Calculated properties

crystal	symmetry	theory	ΔEf [eV atom⁻¹]	experiment
NaY4GaS4	I4/m	PBEsol	-1.62	-
CaY2Cu2	P4/mbm, #127	r2SCAN	-0.09	-
BiMg2O2(PO4)	Cmcm	r2SCAN+rVV10	-2.55	-
La6WO12	R-3, #148	r2SCAN	-3.50	La6WO12 (phase not stated): formation enthalpy = -6412 kJ/mol, or -3.4977 eV/atom
Hf2S3	C2/m, #12	r2SCAN	-1.76	-
Li4Ca2Cu6As4S13	I-42m, #121	HSE06	-0.77	-
SrIrF6	R-3, #148	r2SCAN+rVV10	-2.66	-
Li2CuO2	Immm, #71	r2SCAN+U+rVV10	-1.60	formation enthalpy = -778.2 kJ/mol, or -1.613 eV/atom (powder, 298 K, oxide melt drop solution calorimetry)
PbSn3O8	P2/m, #10	r2SCAN+rVV10	-1.71	-
B37N35	P1, #1	r2SCAN	-1.28	-
Sc3InO6	R-3	HSE06	-3.15	-
BiS2	P21/m	r2SCAN+rVV10	-0.34	-
PtVO4	I4_1md, #109	r2SCAN	-1.66	-
MgAs2O5	P-1	r2SCAN	-1.78	-
Rb2MnTeO6	P-3m1, #164	r2SCAN+U	-1.64	-
Ti2Ga3N	P-3m1, #164	r2SCAN+rVV10	-0.86	-